Simulation summary

Crystal & Symmetry & System & experimental value & Method & Remark & Result \\
\hline
tetragonal Ti$_{2}$Zr$_{3}$N$_{5}$ & No. 139 & (001) slab, 11.1-Å-thick slab & - & HSE03 & doubtful: it includes the strain energy of another functional's geometry & surface energy 1.20 J/m2 \\
tetragonal ZrMgN$_{2}$ & No. 141 & (110) slab, 14.1-Å-thick slab & - & DFT-PBEsol & - & calculated band gap 0.80 eV \\
FeCo6NiPd & Cm & - & - & MACE-MPA-0 (machine-learned potential) & - & volume 11.7 Å³/atom \\
tetragonal MoTiN & No. 109 & (110) slab, 7.4-Å-thick slab & - & DFT (LDA) & doubtful: it includes the strain energy of another functional's geometry & surface energy 3.11 J/m2 \\
orthorhombic NbCuK$_{2}$Se$_{4}$ & No. 70 & (010) slab, 13.4-Å-thick slab & - & DFT-HSE06 & - & calculated band gap 2.15 eV \\
hexagonal Cu$_{3}$Mg$_{2}$P & No. 194 & - & - & DFT (LDA) & - & density of states within about 0.4 eV of the Fermi level 0.234 states/eV per atom \\
tetragonal Ga$_{4}$CuIr$_{3}$Sr$_{2}$ & No. 115 & Ca at the Sr position (Ca$_{\mathrm{Sr}}$), 25% Ca doping & - & optB88-vdW & - & density of states within about 0.4 eV of the Fermi level 0.464 states/eV per atom \\
CsNaMgO2 & C2/c & (110) surface, 10.0 Å film & - & DFT-HSE06 & - & mean distance to the nearest neighbour 2.215 Å; distance between the film's outermost nuclei 9.975 Å; shortest distance between two atoms 1.986 Å \\
orthorhombic Ca$_{2}$AsH & No. 63 & - & - & DFT-HSE06 & - & calculated widest gap near the Fermi level 1.780 eV; calculated gap between filled and empty levels 1.780 eV \\
VNb2TaC4 & P4/mmm & W substituting for Nb, 1 in 8 & - & DFT-r2SCAN & - & substitution energy 1.52 eV \\
hexagonal titanium trialuminide (TiAl$_{3}$) & No. 194 & neutral antisite Al on the Ti sublattice (Al$_{\mathrm{Ti}}$), supercell size: 48 atoms & - & DFT-PBEsol & - & density of states within about 0.4 eV of the Fermi level 0.543 states/eV per atom \\
PtSe$_{2}$Br$_{2}$ & - & two-dimensional crystal & - & DFT-PBEsol & - & calculated widest gap near the Fermi level 0.820 eV; calculated gap between filled and empty levels 0.820 eV \\
TaNO & C2/m & (001) surface, 6.4 Å film & bulk TaNO (C2/m): smallest direct gap 2.59 eV (powder, optical) & optB88-vdW & - & calculated smallest direct gap 1.986 eV \\
tetragonal manganese(II) telluride (MnTe) & No. 119 & Sb at the Te position (Sb$_{\mathrm{Te}}$), substituted fraction x = 1/16 & - & PET-OMat-S (machine-learned potential) & doubtful & substitution energy 1.14 eV \\
CsCl-type RhIn & Pm-3m & Ga substituting for In, 1 in 16 & - & DFT-r2SCAN & - & lattice constant a 3.193 Å; mean distance from the doped site to its 8 nearest neighbours 2.690 Å; change in volume per atom -1.036 % \\
hexagonal ZnIrLa & No. 187 & (11-20) slab, 6.5-Å-thick slab & - & DFT (LDA) & - & work function 3.71 eV \\
orthorhombic Hg$_{4}$CdSSe$_{4}$ & No. 44 & - & - & HSE12s & - & calculated band gap 0.31 eV \\
rhombohedral Pd$_{2}$LaMg & No. 166 & - & - & optB88-vdW & - & density of states within about 0.2 eV of the Fermi level 0.454 states/eV per atom; mean Fermi velocity 5.165 10⁵ m/s \\
tetragonal HfLa$_{4}$As$_{5}$ & No. 79 & (110) slab, 13.3-Å-thick slab & - & DFT-r2SCAN & - & density of states within about 0.2 eV of the Fermi level 0.252 states/eV per atom \\
monoclinic Ni$_{4}$PtFe$_{2}$ & No. 8 & - & - & DFT-PBEsol & - & volume 11.4 Å³/atom \\
cubic In$_{2}$Sc$_{6}$N & No. 225 & - & - & PET-MAD-S 1.6 (machine-learned potential) & - & longitudinal speed of sound in a polycrystal 5.410 km/s; transverse speed of sound in a polycrystal 3.162 km/s; elastic Debye temperature 383.4 K \\
orthorhombic VAg$_{3}$Te$_{4}$ & No. 31 & Ta at the vanadium position (Ta$_{\mathrm{V}}$), substituted fraction x = 1/4 & - & DFT-r2SCAN & - & lattice constant a 8.766 Å; lattice constant b 7.648 Å; lattice constant c 7.424 Å; mean distance from the doped site to its 4 nearest neighbours 2.623 Å; change in volume per atom 1.153 % \\
Zn$_{6}$Zr$_{2}$Sc & - & (10-10)-oriented slab, film thickness ca. 13 Å, Miller–Bravais indices {11-20} in the hexagonal parent, In substitution at the outermost Zn positions & - & DFT-HSE06 & - & density of states within about 0.2 eV of the Fermi level 0.546 states/eV per atom \\
cubic neptunium monosulfide (NpS) & No. 225 & (001) slab, 10.8-Å-thick slab & - & DFT-r2SCAN & - & surface energy 0.54 J/m2 \\
monoclinic digallium triselenide (Ga$_{2}$Se$_{3}$) & No. 12 & - & - & r²SCAN+D3(BJ) & - & lattice constant a 13.48 Å; lattice constant b 3.691 Å; lattice constant c 10.17 Å \\
tetragonal Zn$_{2}$Hf$_{3}$ & No. 123 & - & - & PET-MAD-S 1.6 (machine-learned potential) & - & shear modulus (Hill average) 33.48 GPa; Young's modulus (Hill average) 91.18 GPa; elastic constant C11 144.0 GPa; elastic constant C12 84.35 GPa; elastic constant C13 101.9 GPa; elastic constant C33 123.8 GPa \\
trigonal Sn$_{3}$TaSe$_{8}$ & No. 164 & - & - & vdW-DF-C09 & - & density of states within about 0.4 eV of the Fermi level 0.214 states/eV per atom \\
monoclinic In$_{3}$Al$_{2}$Cu$_{3}$Ni$_{2}$ & No. 8 & - & - & DFT-HSE06 & - & calculated band gap 0.00 eV \\
SrBi2O4 & C2/m & Zr substituting for Bi (site 2 of 2), 1 in 8 & - & vdW-DF-cx & - & net spin moment of the cell 1 μB \\
GaHgTeI & - & neutral antisite Hg on the I sublattice (Hg$_{\mathrm{I}}$) in a sheet, supercell size: 36 atoms & - & DFT-HSE06 & doubtful & work function 3.78 eV \\
monoclinic AuCaSrO$_{2}$Cl & No. 10 & - & - & DFT-PBEsol & - & hole mass (harmonic mean over directions) 4.544 m_e; shear modulus (Hill average) 20.36 GPa; Young's modulus (Hill average) 54.66 GPa; highest zone-centre vibration of the computed cell 602.9 cm⁻¹; energy of mixing from Ca2AuO2Cl and Sr2AuO2Cl in the R-3m structure 7.729 meV/atom; Poisson's ratio (Hill average) 0.343 \\
orthorhombic Mn$_{2}$PAs & No. 31 & - & - & DFT-PBEsol & - & calculated band gap 0.00 eV \\